DFT results

Crystal  Space group  System  Functional  Calculated direct band gap [eV]  expt.
calcium dichloride  #225  -  HSE06@PBE  6.412  CaCl2 (Pnnm): band gap = 10.5 eV (single crystal, XPS and quantum yield)
PbSe2O5  P21/c  -  DFT (PBEsol)  3.017  -
bismuth sulphide  -  2D sheet  GLLB-SC  2.532  -
Al3 As2 Sb1  #119  -  DFT (PBEsol)  1.138  -
titanium(II) bromide  -  2D sheet, uniaxially strained by +2.4% along a shortest lattice vector, transverse dimensions unchanged  r2SCAN+rVV10  0.364  -
B1 lithium bromide  -  shear strain of +1.8% between the [001] and [110] directions  GW (G0W0 from PBE)  7.071  unstrained LiBr (Fm-3m): band gap = 7.6 eV
ordered Si0.5Ge0.5  #160  -  DFT (PBE)  0.557  -
ordered Sn0.25Si0.25Ge0.5  #122  +2% uniaxial deformation along [001]  B3PW91  0.974  -
Al2 In2 N6 Sc1 Y1  #156  uniaxial [0001] strain of +1%, laterally clamped  DFT (PBE)  1.876  -
ordered Sn0.5Si0.5O2  #31  (001) biaxial strain, ε = +2.4%  GLLB-SC  3.511  -
Al1 Bi2 O6 Sc1  #123  8 GPa  DFT (PBE)  1.120  -
indium(II) sulfide  #58  (100) biaxial strain, ε = +1.2%  PBE+D2  1.600  unstrained InS (orthorhombic, Pnnm): smallest direct gap = 2.58 eV (single crystal, 10 K, optical absorption)
Bi1 O4 Se2 Y3  #38  +1% (010) biaxial strain, out-of-plane dimension fixed  DFT (r2SCAN)  2.472  -
ordered Al0.75Ga0.25N  #221  8 GPa  GW (G0W0 from PBE)  3.787  Al0.75Ga0.25N (alloy, wurtzite, P63mc): band gap = 5.25 eV (film, 300 K, deep-UV photoluminescence)
LaCu2InO4  C2/m  -2% biaxial strain in the (001) plane  HSE03  2.383  -
Ge1 O4 Te1  #65  lattice fixed to that of SnTeO4  LDA (VWN)  1.105  -
GaAlN2  P3m1  +2% uniaxial strain along [0001], other dimensions held  MS2  2.519  -
Mo2 S1 Se2 Te1  #156  -  HSE06+D3(BJ)-ATM  1.219  -
ordered CdTe0.75Se0.25  #215  shear strain of +5.4% between the [001] and [110] directions  DFT (PBEsol)  0.380  -
ordered AlSe0.5S0.5  #187  (0001) biaxial strain, ε = -2.25%  PBE+D3(BJ)  2.376  -
anatase TiO2  I41/amd  -  DFT-LDA  2.390  smallest direct gap = 3.5 eV (anatase)
Mo1 S1 Se1  #164  -  PBE+D3(BJ)  1.569  -
zinc-blende ZnS  -  +0.8% uniaxial deformation along [111]  GW (G0W0 from PBE)  3.293  unstrained ZnS (zincblende, F-43m): band gap = 3.68 eV (300 K)
Br2 Cl2 Na1 Sb1  #6  (100) biaxial strain, ε = +1%  PBE0@PBE  3.653  -